Simulation summary

Within PBE+U, rutile-type nickel difluoride is found to have a largest spin moment on one atom of 1.840 μB. When it is measured, the ordered moment is 2 μB (tetragonal, for Ni, 23 K). CuYS2 (Pnma) (on the lattice of CuSbS2) was studied in PBE+D3(BJ), where its mean distance to the nearest neighbour equals 2.375 Å and its mean distance from the Y site to its 3 nearest neighbours equals 2.641 Å. AlSc2YN4 (P2/m) (ε_[010] = -4.5%, uniaxial) was studied in PBEsol, where its calculated band gap equals 0.00 eV. Within rSCAN, an isolated sheet of MoO2Br2 (molybdenum dibromide dioxide) (under an in-plane biaxial strain of +0.5%) is found to have an ionization potential of 7.38 eV. Within PBE0@PBE, an isolated sheet of Bi3SbS6 is found to have a calculated smallest direct gap of 2.336 eV. PbBr2 (P42/mnm) was studied in GW (G0W0 from PBE), where its calculated smallest direct gap equals 3.893 eV. In the lab, PbBr2 (Pnma) shows a band gap of 4.1 eV (8 K, two-photon excitation spectroscopy). Sc3AlN4 (I4/mmm) (+0.5% biaxial strain in the (001) plane) was studied in PET-MAD-S 1.6 (machine-learned potential), where its energy relative to the unstrained cell equals 0.707 meV/atom and its mean in-plane stress, positive in tension equals 2.120 GPa. Zn5S3SeTe (C222_1) was studied in Stillinger-Weber (force field), where its shear modulus (Hill average) equals 28.54 GPa, its Young's modulus (Hill average) equals 76.59 GPa, its highest zone-centre vibration of the computed cell equals 451.6 cm⁻¹ and its energy relative to the Imm2 order equals 0.823 meV/atom. Within PBEsol, monoclinic KO3Cl (applied [100]–[010] shear of +0.75%) (remark: without LO-TO splitting) is found to have a highest zone-center phonon frequency of 936 cm⁻¹. In the lab, unstrained KO3Cl (P21/m) shows a highest zone-centre phonon of 982 cm⁻¹ (Raman). VWS4 (P-3m1) was studied in PBE+D3(BJ), where its formation energy equals -0.97 eV per atom. Within PBE, GeSi3O8 (P321) (P321 ordering, 12% unlike pairs) is found to have an energy relative to the P3 order of -4.984 meV/atom. Within r²SCAN, AuCa6SiN2 (Fm-3m) is found to have a Poisson's ratio (Hill average) of 0.234, a longitudinal speed of sound in a polycrystal of 5.518 km/s, a transverse speed of sound in a polycrystal of 3.250 km/s and an elastic Debye temperature of 382.2 K. Within MS2, GaBNSb (P-6m2) (remark: doubtful) is found to have a density of states within about 0.2 eV of the Fermi level of 0.028 states/eV per atom. Within GFN1-xTB (tight binding), rock-salt GeC (Fm-3m) is found to have a density of states within about 0.2 eV of the Fermi level of 0.478 states/eV per atom and a mean Fermi velocity of 5.484 10⁵ m/s. Within WC, MnCdSe2 (R3m) is found to have a net magnetic moment of 1.25 μB per atom. TiTaHfSi6 (P2) was studied in PW91, where its density of states within about 0.2 eV of the Fermi level equals 0.282 states/eV per atom. Within MACE-MPA-0 (machine-learned potential), RuNi3Si8 (P4/mmm) is found to have a lowest optical phonon at the zone centre (negative if imaginary) of 84.78 cm⁻¹. GeBiSb3Se7 (P3m1) was studied in r²SCAN, where its calculated band gap equals 0.20 eV. CsRbCd2F6 (Fm-3m) (+2% uniaxial strain along [111]) was studied in RPBE (remark: doubtful), where its hole mass (harmonic mean over directions) equals 1.018 m_e. Within PBEsol, ScB12 (scandium dodecaboride) (Fm-3m) (-1.5% (110) biaxial strain) is found to have a density of 2.972 g/cm³, a mean distance to the nearest neighbour of 1.748 Å, a shortest distance from B to its first shell of neighbours of 1.651 Å, a longest distance from B to its first shell of neighbours of 1.763 Å and a strain normal to the (110) plane of 0.515 %. In the lab, unstrained ScB12 (cubic, Fm-3m) shows a density of 2.836 g/cm³ (X-ray density). Within PBE, MgGeO2 (Cmc2_1) (remark: doubtful: it includes the strain energy of another functional's geometry) is found to have a formation energy of -1.69 eV per atom. Within PBE, AlTaO4 (aluminium tantalate) (P-4m2) (at p = 8 GPa) is found to have a change in volume of -3.978 %. β-gallium(II) sulfide (P6_3/mmc) (-1% (0001) biaxial strain) was studied in HSE06@PBE, where its calculated band gap equals 2.33 eV. In the lab, unstrained GaS (beta, hexagonal layered, P63/mmc) shows a band gap of 2.62 eV (single crystal, 10 K, optical transmission). Within PBEsol, InAlC (F-43m) is found to have a volume of 16.1 Å³ per atom. Within PBE0, Cd4SeTe3 (R3m) is found to have a calculated smallest direct gap of 1.656 eV. AlIn3P4 (R3m) was studied in GFN1-xTB (tight binding), where its volume equals 25.1 Å³ per atom. Within PBEsol, NbAs2 (C2/m) (+1% uniaxial strain along [100]) is found to have a lattice constant a of 9.427 Å, a lattice constant b of 3.358 Å, a lattice constant c of 7.777 Å, a density of 7.539 g/cm³, a mean distance to the nearest neighbour of 2.607 Å and a shortest distance from As to its first shell of neighbours of 2.469 Å. Experimentally, NbAs2 (C2/m) has a = 9.356, b = 3.383, c = 7.797 Å (powder X-ray diffraction, on the paper's own axes). Experimentally, unstrained NbAs2 (monoclinic, C2/m) has a density of 7.41 g/cm³. NiAs-type MoN (P63/mmc) (+3% uniaxial strain along [1-100]) was studied in PW91, where its density of states within about 0.2 eV of the Fermi level equals 0.491 states/eV per atom and its mean Fermi velocity equals 6.572 10⁵ m/s. Within PBE+D3(BJ), ZrSSe (C2/m) (ε_[010] = -0.75%, uniaxial) is found to have an energy relative to the unstrained cell of 0.483 meV/atom and a uniaxial stress, positive in tension of -0.896 GPa. GeSi11 (Cm) (-0.8% (001) biaxial strain) was studied in LDA, where its volume equals 19.5 Å³ per atom. Within PBE, HfGeO4 (I41/a) is found to have a volume of 10.7 Å³ per atom. In experiments on it, the volume is 10.34 Å³/atom (diffraction). Co5Ag6Cu (P3m1) (-3.6% biaxial strain in the (10-10) plane, other dimensions held) was studied in EAM (force field), where its energy relative to the unstrained cell equals 39.31 meV/atom and its mean in-plane stress, positive in tension equals -13.18 GPa.